Simulation summary

Y₅Ni₁₀Ir₂ in Imm2, #44 / DFT (r2SCAN) / computed band gap 0.00 eV
NdOsSi in P4/nmm, #129 / r²SCAN+rVV10 (remark: 4f levels left out) / computed band gap 0.00 eV
CdGe(SO4)2 in C2/m / hybrid DFT (HSE06) / computed band gap 4.86 eV
SnSb₃S₃Br₅ in P1, #1 / r²SCAN+rVV10 / computed band gap 1.93 eV
KScTe₂ in R3̄m, #166 / hybrid DFT (HSE06) / computed band gap 1.56 eV
RbSc2Hf5N8 in P-3m1 / DFT (r2SCAN) / computed band gap 0.00 eV
C49O in R3m / hybrid DFT (HSE06) / computed band gap 1.47 eV
CdSnO₃ (cadmium metastannate) in Pnma, #62 / hybrid DFT (HSE06) / computed band gap 2.57 eV; vs lab value: optical gap = 3.0 eV (at an unstated temperature)
CeHfO₄ in I4₁/a, #88 / DFT (r2SCAN) / computed band gap 2.20 eV
chalcopyrite BeSnAs₂ in I4̄2d, #122 / G0W0 with spin-orbit coupling / computed band gap 1.40 eV
HfMoO₅ in Pnma, #62 / hybrid DFT (HSE06) / computed band gap 3.81 eV
HfV₂₆C₂₇ in Fm3̄m, #225 / DFT (PBEsol) / computed band gap 0.00 eV
NaGa3Te5 in P213 / hybrid DFT (HSE06) / computed band gap 1.71 eV
rock-salt PbTe in Fm-3m / hybrid DFT (HSE06) / computed band gap 1.20 eV; vs lab value: band gap = 0.3 eV (298 K)
BaLa₂SnOS in P4/nmm, #129 / r²SCAN+rVV10 / computed band gap 0.00 eV
LuAc₂AlO₆ in R3̄, #148 / hybrid DFT (HSE06) / computed band gap 6.03 eV